{"formula": "C8 Ta7 Zr1", "sg": "P2/m", "case": "7.5 GPa", "xc": "PBEsol", "volume [Å3/atom]": 10.9}
{"formula": "Mg3 O8 Si2 Zn1", "sg": "R-3m", "xc": "MACE-MPA-0 (machine-learned potential)", "formation energy [eV atom⁻¹]": -2.69}
{"formula": "Al4 Nb1 Ta1", "sg": "P2", "xc": "PBE", "D(E) averaged from about 0.4 eV below to about 0.4 eV above E_F [states/eV per atom]": 0.738}
{"formula": "W2MoS6", "sg": "P3m1", "case": "+3% biaxial strain in the (0001) plane", "xc": "LDA", "volume [Å3/atom]": 17.7}
{"formula": "In1 N4 Sc3", "sg": "Cmmm", "case": "+2.4% equibiaxial strain in (001)", "xc": "WC", "hole effective mass (harmonic mean over directions) [m_e]": 0.351}
{"formula": "Al2 Si2 Y1", "sg": "P-3m1", "case": "ε_[1-100] = +1.2%, uniaxial", "xc": "LAK", "D(E) averaged from about 0.2 eV below to about 0.2 eV above E_F [states/eV per atom]": 0.299}
{"formula": "Cd1 Se1 Te1 Zn1", "sg": "Pm", "case": "-1% equibiaxial strain in (001)", "xc": "HSE06@PBE", "theoretical band gap [eV]": 1.35}
{"formula": "Cr4 Mo3 N8 Zr1", "sg": "Cm", "xc": "PET-OMat-S (machine-learned potential)", "volume [Å3/atom]": 9.5}
{"formula": "N2 Nb1 Ru2", "sg": "R3m", "case": "constrained to the Hf2NbN2 lattice", "xc": "PBE", "D(E) averaged from about 0.2 eV below to about 0.2 eV above E_F [states/eV per atom]": 0.795}
{"formula": "GaAl4BN6", "sg": "P3m1", "xc": "PET-OMat-S (machine-learned potential)", "formation energy [eV atom⁻¹]": -1.09}
{"formula": "Hf1 O6 Sr2 Ti1", "sg": "P4/m", "xc": "PBEsol", "hole effective mass (harmonic mean over directions) [m_e]": 1.211}
{"formula": "S1 Sb2 Te2", "sg": "R3m", "case": "+1% equibiaxial strain in (0001)", "xc": "PW91", "remark": "doubtful: the k-points may have missed a band edge, or a crossing of bands", "theoretical band gap [eV]": 0.40}
{"formula": "rutile TiO2", "sg": "P42/mnm", "xc": "PBEsol+U", "volume [Å3/atom]": 10.6, "observed": "volume 10.39 Å³/atom (300 K, diffraction)"}
{"formula": "O6 Pb2 Sn1 Zr1", "sg": "Amm2", "xc": "MACE-MPA-0+D3(BJ) (machine-learned potential)", "volume [Å3/atom]": 14.4}
{"formula": "Mo1 S2 Se2 W1", "case": "2D form, +3.2% uniaxial strain along the shortest lattice vector", "xc": "HSE06", "E_vac − E_VBM [eV]": 5.94}
{"formula": "high-temperature clinoenstatite (magnesium metasilicate)", "sg": "C2/c", "xc": "LDA", "shortest Mg nearest-neighbor distance [Å]": 1.982}
{"formula": "Al1 In1 P1 Sb1", "sg": "Pmm2", "xc": "PBEsol", "volume [Å3/atom]": 21.6}
{"formula": "Na5CoSO2", "sg": "P4/mmm", "case": "-0.5% biaxial strain in the (001) plane", "xc": "MACE-MPA-0 (machine-learned potential)", "energy difference ΔE with respect to the unstrained lattice [meV/atom]": 0.213, "avg. in-plane stress (+ = tension) [GPa]": -0.352}
{"formula": "Na3 O3 Sb1", "sg": "I-43m", "xc": "HSE06@PBE", "theoretical smallest valence-to-conduction band gap at the same k-point [eV]": 4.100}
{"formula": "Mo1 Re1 Te4", "sg": "P-6m2", "xc": "LDA", "D(E) averaged from about 0.2 eV below to about 0.2 eV above E_F [states/eV per atom]": 0.640, "largest single-site spin moment (m_max) [μ_B]": 0.000}
{"formula": "Fe1 N1 O2 Sr1", "sg": "P4/mmm", "xc": "r2SCAN", "D(E) averaged from about 0.2 eV below to about 0.2 eV above E_F [states/eV per atom]": 0.434, "near-E_F spin polarization [%]": 52.68, "largest single-site spin moment (m_max) [μ_B]": 2.914}
{"formula": "L12 Pt3Mn", "sg": "Pm-3m", "xc": "TPSS", "D(E) averaged from about 0.2 eV below to about 0.2 eV above E_F [states/eV per atom]": 0.743, "mean Fermi velocity ⟨v_F⟩ [10⁵ m/s]": 4.222, "near-E_F spin polarization [%]": 23.78, "largest single-site spin moment (m_max) [μ_B]": 3.712, "observed": "ordered moment 3.6 μB (Cu3Au type, for Mn, 77 K, atomically ordered)"}
{"formula": "IrPdGe", "sg": "P63/mmc", "xc": "PBEsol", "formation energy [eV atom⁻¹]": -0.12}
{"formula": "h-tungsten(VI) oxide", "sg": "P6/mmm", "case": "-3% equibiaxial strain in (10-10)", "xc": "PBEsol", "volume [Å3/atom]": 14.3, "observed": "unstrained WO3 (P6/mmm): volume 14.99 Å³/atom (diffraction)"}